Simulation summary

[PBEsol] Cr3Al (space group Pm-3n), lattice fixed to that of Cr3Si (remark: without LO-TO splitting): highest Γ-point phonon frequency = 460 cm^-1
[HSE06] reidite (zirconium orthosilicate), (001) biaxial strain, ε = +0.8% (remark: without LO-TO splitting): highest Γ-point phonon frequency = 881 cm^-1; vs observed: unstrained ZrSiO4 (I41/a): highest zone-centre phonon = 887 cm⁻¹ (298 K, Raman)
[r2SCAN] TaNb5As2P4 (space group Imm2) (remark: without LO-TO splitting): highest Γ-point phonon frequency = 388 cm^-1
[LDA] Sr2Ca2P2S (space group I4/mmm) (remark: without LO-TO splitting): highest Γ-point phonon frequency = 487 cm^-1